DFT results

rock-salt NbN by DFT-PBE => volume 10.8 Å³/atom [experimental value: volume = 10.50 Å³/atom (diffraction)]
W2V2SeTe7 in P3m1 by rev-vdW-DF2 => formation energy -0.22 eV/atom
intermetallic Rb3Sr in Pm-3m by DFT (LDA) => volume 68.1 Å³/atom
intermetallic Co3Pt2Pd3 in P4mm by PET-OMat-S (machine-learned potential) => lowest optical phonon at the zone centre (negative if imaginary) 77.20 cm⁻¹
lead zinc fluoride (Pb2ZnF6) in I4/mmm by optB88-vdW => hole mass (harmonic mean over directions) 1.211 m_e
strontium indium silicide (SrIn2Si2) in P4mm by PET-OMat-S (machine-learned potential) => lowest optical phonon at the zone centre (negative if imaginary) 59.80 cm⁻¹
indium gallium antimonide (InGaSb2) in Ima2 by DFT-PBEsol => energy relative to the P-4m2 order 3.027 meV/atom
In4TeSe2S in P3m1 by PET-OMat-S+D3(BJ) (machine-learned potential) => elastic constant C44 8.32 GPa, Poisson's ratio (Hill average) 0.295
SiSn in C2/c, +0.5% (001) biaxial strain by MACE-MPA-0 (machine-learned potential) => energy relative to the unstrained cell 0.310 meV/atom, mean in-plane stress, positive in tension 0.364 GPa
cubic SrTiO3 in Pm-3m, at 1.5 GPa by DFT-PBEsol (remark: doubtful) => hole mass (harmonic mean over directions) 1.107 m_e
TiMoCN in P3m1, +1% [0001] uniaxial strain by DFT-PBE => calculated band gap 0.00 eV
palladium oxide (PdO2) in Fm-3m by DFT-r2SCAN (remark: doubtful: it includes the strain energy of another functional's geometry) => formation energy -0.12 eV/atom
TaNb2VO10 in Pm, -1.2% uniaxial strain along [010] by RPBE => calculated smallest direct gap 1.771 eV
AgH2N in I-4, at 2 GPa by optB88-vdW => density of states within about 0.4 eV of the Fermi level 0.038 states/eV per atom
Hf4NbN5 in I4/mmm, +2.4% biaxial strain in the (100) plane, other dimensions held by DFT-PBE => mean distance to the nearest neighbour 2.264 Å, shortest distance from N to its first shell of neighbours 2.220 Å, longest distance from N to its first shell of neighbours 2.360 Å
strontium hafnium tin oxide (Sr2HfSnO6) in I4/m by DFT-PBEsol => lattice constant a 5.703 Å, lattice constant c 8.232 Å, density 7.051 g/cm³, mean distance to the nearest neighbour 2.164 Å, shortest distance from Sr to its first shell of neighbours 2.598 Å, longest distance from Sr to its first shell of neighbours 2.851 Å
ScCu2AlO4 in C2/m, +1% biaxial strain in the (001) plane by DFT-PBEsol => lattice constant a 11.53 Å, lattice constant b 3.056 Å, lattice constant c 5.263 Å, density 4.781 g/cm³, mean distance to the nearest neighbour 1.883 Å, shortest distance from Al to its first shell of neighbours 1.904 Å
GeSiN2O in Cm, +2% [010] uniaxial strain by DFT-PBE => lattice constant a 5.635 Å, lattice constant b 9.350 Å, lattice constant c 5.021 Å, density 3.634 g/cm³, mean distance to the nearest neighbour 1.727 Å, shortest distance from O to its first shell of neighbours 1.656 Å
HfTaSi2O8 in C2/m, -1.5% biaxial strain in the (100) plane by DFT-r2SCAN => calculated band gap 0.00 eV
tantalum niobium nitride (Ta2NbN3) in P-62m by revPBE => density of states within about 0.2 eV of the Fermi level 0.129 states/eV per atom
Ag3CuIn4 in Pmm2 by DFT (LDA) => density of states within about 0.2 eV of the Fermi level 0.352 states/eV per atom
PdAg3Sn4 in P2/m by PET-OMAD-S (machine-learned potential) (remark: without LO-TO splitting) => highest zone-center phonon 204 cm-1
MnGeN2 in P3m1, -2% biaxial strain in the (0001) plane by DFT-PBE (remark: not the ground state) => mean Fermi velocity 2.635 10⁵ m/s, mean in-plane stress, positive in tension -5.338 GPa
NiC3P4 in I-42m by MACE-MPA-0 (machine-learned potential) => volume 11.4 Å³/atom
thallium nickel oxide (TlNiO2) in P6_3/mmc by PBE+U => lattice constant a 3.194 Å, lattice constant c 25.31 Å
CaSrO2 in P4/mmm by SCAN => calculated band gap 3.80 eV
monoclinic InGaO3 in C2/m by DFT-PBE => calculated band gap 1.42 eV [experimental value: band gap = 3.3 eV (β-Ga2O3 type, approximate)]
GeSi3 in P2/m, +1% [100] uniaxial strain by Tersoff (force field) (remark: without LO-TO splitting) => highest zone-center phonon 524 cm-1 [experimental value: Si0.75Ge0.25 (diamond-type random alloy, Fd-3m): highest zone-centre phonon = 502 cm⁻¹ (film, 300 K, Raman scattering)]
HgZn5S6 in Pm by rSCAN => hole mass (harmonic mean over directions) 0.449 m_e
intermetallic MgAl2 in Fd-3m, -0.75% (001) biaxial strain by DFT-PBEsol => volume 18.4 Å³/atom
SiGe in R-3m, -0.75% (0001) biaxial strain by DFT-PBEsol => lattice constant a 3.899 Å, lattice constant c 19.32 Å, density 3.944 g/cm³, mean distance to the nearest neighbour 2.390 Å, shortest distance from Ge to its first shell of neighbours 2.405 Å, longest distance from Ge to its first shell of neighbours 2.416 Å
CdIn2Se2Te2 in C2 by mBJ => hole mass (harmonic mean over directions) 0.335 m_e